DFT results

Q: What does GGA-PBEsol give for rhombohedral Sc2GeSe (R-3m, #166)?
A: The atomic volume is 20.1 Å3/atom.

Task: estimate the PET-MAD-S 1.6+D3(BJ) (machine-learned potential) result for γ-GaSe (R3m) (+0.8% uniaxial strain along [11-20]).
Answer: atomic volume 24.5 Å3/atom
As measured, unstrained GaSe (P63/mmc) has a volume of 24.24 Å³/atom (diffraction).

Q: What does HSE give for tetragonal InAuRa2O4 (P4/mmm, #123) (+0.75% (110) biaxial strain)?
A: The ε_⊥ (normal to the (110) plane) is -0.496 %.

Task: estimate the HISS result for BeSiB (F-43m) (on the lattice of BeAlB).
Answer: electronic DOS in a window of about ±0.2 eV centered on the Fermi energy 0.307 states/eV per atom and average Fermi velocity 11.32 10⁵ m/s

Task: estimate the GGA-PBEsol result for tetragonal KFr2H3 (I4/mmm, #139).
Answer: electron effective mass m* 0.48 m0

Q: What does OFR2 give for monoclinic Sc4AsSb2Bi (P2/m, #10) (-1.2% (001) biaxial strain)?
A: The electronic DOS in a window of about ±0.2 eV centered on the Fermi energy is 0.164 states/eV per atom.

Task: estimate the PET-OMAD-S (machine-learned potential) result for cubic SnPtLaLi (F-43m, #216).
Answer: formation energy per atom -0.86 eV/atom

Task: estimate the r²SCAN result for KNO3 (R3m).
Answer: formation energy per atom -1.07 eV/atom
In the lab, KNO3 (Pnma) shows a formation enthalpy of -493 kJ/mol (298 K).

Q: What does PBEsol+DMFT give for TiNbO4 (I-4m2) (+1% uniaxial strain along [001])?
A: The largest screened d-shell local moment in the paramagnetic phase is 0.771 Bohr magnetons, the maximum equal-time d-shell moment is 1.355 Bohr magnetons and the m*/m_band is 3.341.

Q: What does GGA-PBEsol give for orthorhombic BTO (BaTiO3) (Amm2, #38) (applied [010]–[001] shear of +1.5%)?
A: The ΔE vs. the undeformed cell is 0.200 meV atom⁻¹ and the τ is 0.354 GPa.

Task: estimate the PET-OMAD-S (machine-learned potential) result for hexagonal AlZnMg (P-62m, #189).
Answer: C44 30.59 GPa, Poisson's ratio (Voigt–Reuss–Hill average) 0.311, polycrystalline P-wave velocity 5.122 km s⁻¹, v_t (polycrystal) 2.684 km s⁻¹ and Debye temperature derived from elastic moduli 344.3 K

Task: estimate the HSE result for Zn4SSeTe2 (I-42m).
Answer: Γ-point frequency of the computational cell's topmost phonon branch 271.9 1/cm